First-principles data

cubic NbC by r²SCANh => compression modulus 323 GPa; vs measured: bulk modulus 281 GPa (powder, synchrotron X-ray diffraction in a diamond anvil cell to 38 GPa)
tetragonal CuAs$_2$O$_4$ [P4$_2$/mbc] by GGA-PBE => compression modulus 15 GPa
zinc-blende GaSb by PET-OMAD, Reuss's bound at 300 K, on a structure that the potential relaxed and DFT didn't => compression modulus 47 GPa; vs measured: bulk modulus 57 GPa
hübnerite (manganese tungstate) by PBE0 => compression modulus 135 GPa; vs measured: bulk modulus 131 GPa (single crystal, high-pressure single-crystal diffraction of Macavei and Schulz)